Sc₄Pd₂Ag (R-3m)
functional: r²SCAN+rVV10
volume: 20.0 Å³ per atom

BeCd₂ZnTe₄ (Cm)
functional: DFT-HSE06
volume: 30.4 Å³ per atom

Ga3Al2P4Sb (Imm2)
functional: PET-MAD-S 1.6 (machine-learned potential)
volume: 21.9 Å³ per atom

ZnInN (P4/nmm)
functional: PET-OMAD-S (machine-learned potential)
volume: 14.8 Å³ per atom

SrPdAl₃ (I4mm)
functional: DFT-r2SCAN
volume: 20.9 Å³ per atom

GdLuTi₄Ir₄ (Cmmm)
functional: DFT-r2SCAN
volume: 19.1 Å³ per atom

CsRb₃Ag₂PAs (Pm)
functional: DFT-HSE06
volume: 33.9 Å³ per atom

Ba₂H₃I (P-3m1)
functional: DFT-PBEsol
volume: 22.4 Å³ per atom

GaAl3SbPAs2 (Amm2)
functional: PBEsol+D3
volume: 23.4 Å³ per atom

Ge₄Si (C2/m)
functional: DFT-PBEsol
volume: 22.3 Å³ per atom

Ca4InSnGe4 (P4/m)
functional: BEEF-vdW
volume: 25.3 Å³ per atom

sudovikovite (PtSe₂)
functional: rev-vdW-DF2
volume: 20.6 Å³ per atom
experimental value: volume 20.18 Å³/atom (diffraction)

V₆Cr₂Mo₃In (Immm)
functional: DFT-PBEsol
volume: 13.7 Å³ per atom

NaLi3S4 (C222)
functional: vdW-DF3-opt1
volume: 22.3 Å³ per atom

GeS (P6₃mc)
functional: rev-vdW-DF2
volume: 22.3 Å³ per atom
experimental value: GeS (Pnma): volume 20.48 Å³/atom (diffraction)

barite (BaSO₄)
functional: DFT-PBEsol
volume: 14.2 Å³ per atom
experimental value: volume 14.44 Å³/atom (diffraction)